First-principles data

Compound  Space group  System  expt.  Theory  Remark  Result
rock-salt EuTe  -  -  a = 6.598 Å (rock salt, bulk)  optB86b-vdW  -  cell parameter a 6.455 Å
α-SbO2  -  r²SCAN-relaxed geometry  SbO2 (phase not stated): cohesive energy = 4.1853 eV per atom (0 K)  RPA  -  atomisation energy per atom 4.06 eV per atom
marcasite CrSb2  -  -  a = 6.028, b = 6.874, c = 3.272 Å (powder, on the paper's own axes)  LDA  -  cell parameter a 5.900 Å; cell parameter along the b axis 6.712 Å; c-axis length 3.208 Å
MnGeP2 chalcopyrite  -  -  -  rev-vdW-DF2  -  formation energy per atom -0.07 eV per atom
beta-NaFeO2  -  -  NaFeO2 (R-3m): saturation moment per atom = 1.25 μB (in a saturating field, pulsed-field magnetization to 25 T)  LAK  in its own antiferromagnetic order  net magnetic moment μ 0.00 Bohr magnetons per atom
NiTa2O6  P42/mnm  -  -  r2SCAN+D3  -  compressional wave velocity vp 6.34 km s⁻¹; transverse acoustic velocity 3.34 km s⁻¹; Debye temperature 486 K
delta′-LiAl3  Pm-3m  -  -  PBE  -  bulk modulus B 64 GPa
Heusler Co2FeGa  -  -  saturation moment per atom = 1.292 μB  B3LYP  -  net magnetic moment μ 1.25 Bohr magnetons per atom
chalcopyrite CdSiAs2  I-42d  -  formation enthalpy = -74.5 kJ/mol  vdW-DF3-opt2  -  formation energy per atom -0.10 eV per atom
Sc5Ge3  P6_3/mcm  -  -  r2SCAN+D3  -  formation energy per atom -0.95 eV per atom
D03 Fe3Al  -  -  a = 5.79 Å (cF16)  vdW-DF2  -  cell parameter a 5.840 Å
Ba2BiInS5  Cmc2_1  -  band gap = 1.55 eV (UV-vis-NIR optical absorption)  PBE  -  calculated energy gap 1.46 eV
CsCl-type RuAl  -  -  shear modulus = 106 GPa (polycrystal, experimental column of Table 8), Young's modulus = 271 GPa (polycrystal, experimental column of Table 8), Poisson's ratio = 0.28 (polycrystal, experimental column of Table 8)  revPBE+D3  -  rigidity modulus μ of the isotropic aggregate 124 GPa; polycrystalline Young's modulus E 315 GPa; polycrystalline Poisson's ratio ν 0.269; elastic tensor component C11 356 GPa; elastic tensor component C12 164 GPa; elastic tensor component C13 164 GPa
Tl2TeBr6  P4/mnc  -  volume = 33.10 Å³/atom (diffraction)  B3LYP  -  V/N 39.2 Å3/atom
RbOs2O6  Fd-3m  -  Debye temperature = 186 K (β-pyrochlore)  rev-vdW-DF2  -  compressional wave velocity vp 5.89 km s⁻¹; transverse acoustic velocity 3.43 km s⁻¹; Debye temperature 462 K
TeCl4  C2/c  -  -  r2SCANh  -  cell parameter a 17.344 Å; cell parameter along the b axis 10.673 Å; c-axis length 15.577 Å; β angle 116.83 deg